{"formula": "rhombohedral Bi1 I6 In1 Rb2", "sg": "R3", "case": "at 4 GPa", "xc": "optB88-vdW", "volume per atom [Å³ per atom]": 39}
{"formula": "NiAg5", "sg": "Cmmm", "case": "-0.75% biaxial strain in the (001) plane", "xc": "EAM (force field)", "remark": "without LO-TO splitting", "highest optical phonon frequency at Γ [cm⁻¹]": 187}
{"formula": "LiZnP", "sg": "F-43m", "xc": "DFT (LDA)", "calculated minimum direct band gap [eV]": 1.762}
{"formula": "tetragonal Sn1 Ti1 Zr2", "sg": "P4/mmm", "xc": "r2SCAN+D3(BJ)-ATM", "volume per atom [Å³ per atom]": 21}
{"formula": "monoclinic Al4 Co1 Cu2 Ni1 Pt2", "sg": "Cm", "xc": "PET-OMat-S (machine-learned potential)", "volume per atom [Å³ per atom]": 15}
{"formula": "orthorhombic Ca1 Ga1 La1 Si1", "sg": "Amm2", "xc": "DFT-r2SCAN", "ρ(300 K) [uOhm cm]": 50}
{"formula": "monoclinic As2 B1 Rb3", "sg": "C2/c", "case": "at 3 GPa", "experimental value": "As2 B1 Rb3 (C2/c) at ambient pressure: volume = 34.62 Å³/atom (diffraction)", "xc": "DFT-r2SCAN", "volume per atom [Å³ per atom]": 31}
{"formula": "cubic Ba1 H6 Ir1 Na1", "sg": "F4̄3m", "xc": "DFT-PBEsol", "ΔHf [eV per atom]": -0.6}
{"formula": "orthorhombic Cs1 H4 Pd1 Rb1", "sg": "Pmmm", "xc": "DFT-PBEsol", "arithmetic mean of the Voigt and Reuss shear moduli [GPa]": 8.13, "E_VRH [GPa]": 20.48, "VRH Poisson's ratio": 0.260, "longitudinal sound velocity vl (polycrystalline) [km s⁻¹]": 2.644, "shear sound speed (polycrystalline) [km s⁻¹]": 1.505}
{"formula": "tetragonal Hf1 O4 Si1", "sg": "P4̄2₁m", "experimental value": "Hf1 O4 Si1 (I41/amd): volume = 10.73 Å³/atom (diffraction)", "xc": "r2SCAN+SOC", "volume per atom [Å³ per atom]": 10}
{"formula": "tetragonal Cl1 I2 In1 Mg1", "sg": "P4/mmm", "xc": "DFT-PBEsol", "largest normal-mode wavenumber at the simulation cell's Brillouin-zone center [cm⁻¹]": 374.9}
{"formula": "cubic Cs2 O1", "sg": "Fm3̄m", "case": "cell parameters taken from Rb₂O", "experimental value": "unstrained Cs2 O1 (R-3m): band gap = 2.0 eV", "xc": "PBE0-1/3", "calculated band gap [eV]": 4.4}
{"formula": "trigonal C3 Nb1 Si1 W1", "sg": "P3m1", "xc": "r2SCAN-L", "ΔHf [eV per atom]": 0.2}
{"formula": "cubic Sr₂Si", "case": "+1.6% equibiaxial strain in (001), other strain components zero", "xc": "DFT-r2SCAN", "calculated minimum direct band gap [eV]": 0.529}
{"formula": "monoclinic As1 H1 Sr1", "sg": "P2₁/m", "case": "(010) plane strained biaxially by -1.6%", "xc": "DFT-PBEsol", "volume per atom [Å³ per atom]": 21}
{"formula": "orthorhombic F4 Pd1", "sg": "Fdd2", "case": "(001) plane strained biaxially by +2.4%", "xc": "DFT-PBEsol", "remark": "doubtful", "orientationally averaged electronic relative permittivity εr,∞": 5.316, "long-wavelength index of refraction (isotropic average)": 2.306}
{"formula": "trigonal H6 Ir1 Pb1 Rb1", "sg": "P3m1", "xc": "DFT-HSE06", "calculated minimum direct band gap [eV]": 3.145}
{"formula": "Nb2Ta2GeSi", "sg": "P4mm", "xc": "r2SCAN+SOC", "mean density of states in a window of roughly ±0.2 eV centred on EF [states/eV per atom]": 0.499}
{"formula": "orthorhombic Sn1 V1", "sg": "Cmmm", "xc": "r2SCAN+D3(BJ)", "volume per atom [Å³ per atom]": 19}
{"formula": "tetragonal Ag3 Co4 Ti1", "sg": "I4/mmm", "xc": "EAM (force field)", "lowest zone-centre optic mode frequency (negative when imaginary) [cm⁻¹]": 107.3}
{"formula": "rhombohedral Pd1 S2 Ta1", "sg": "R3̄m", "xc": "SOGGA", "calculated band gap [eV]": 0.0}
{"formula": "rhombohedral Br6 Ga2 Pb1", "sg": "R3", "case": "(0001) plane strained biaxially by -3%", "xc": "r2SCAN+D3(BJ)", "lowest zone-centre optic mode frequency (negative when imaginary) [cm⁻¹]": 22.19}
{"formula": "Sr2Au", "sg": "Cmce", "xc": "AM05", "remark": "doubtful: it relaxed to a cell whose proportions differ from the given one's by over 8%", "mean density of states in a window of roughly ±0.2 eV centred on EF [states/eV per atom]": 0.759}
{"formula": "rhombohedral Ag5 Mg1", "sg": "R32", "xc": "DFT (LDA)", "ΔHf [eV per atom]": -0.1}